Simulation summary

## rhombohedral Be2KBO3F2 in No. 155, R32 phase prior to relaxation
HSE06 hybrid DFT results
computed direct band gap: 8.201 eV
expt.: optical gap = 8.45 eV (UV absorption edge)